At the r²SCAN+rVV10 shifted to the HSE06 gap level, triclinic C₉H₆AuClN₃PS₃ in P-1 shows a threshold energy for direct absorption of 1 per micrometer of 4.07 eV, a calculated offset of the absorption onset above the band gap of 0.05 eV, a threshold energy for direct absorption of 10 per micrometer of 4.27 eV, an α_direct at λ = 589 nm of 0.00 per μm and a maximum theoretical PV efficiency for a 0.5-micrometer-thick absorber (direct absorption only) of 0.0 %.
At the r²SCAN+rVV10 level, monoclinic C₄H₆PtS₆ in P2₁/c shows a volume per atom of 14.5 A^3/atom. Measurements on it find a volume of 14.90 Å³/atom (100 K, diffraction).
According to DFT-r2SCAN, cubic Eu₂Hf₂O₇ in Fd-3m has a 5d orbital population per Eu atom (occupied states) of 1.1, an occupied Eu 5d band centre relative to the VBM of -2.95 eV, a 4f orbital population per Eu atom (occupied states) of 6.2, an occupied Eu 4f band centre relative to the VBM of -1.04 eV, a 5d orbital population per Hf atom (occupied states) of 1.7 and an occupied Hf 5d band centre relative to the VBM of -3.39 eV.
At the DFT-r2SCAN level, monoclinic NaLiSb₂S₄ in C2 shows a volume per atom of 23.1 A^3/atom.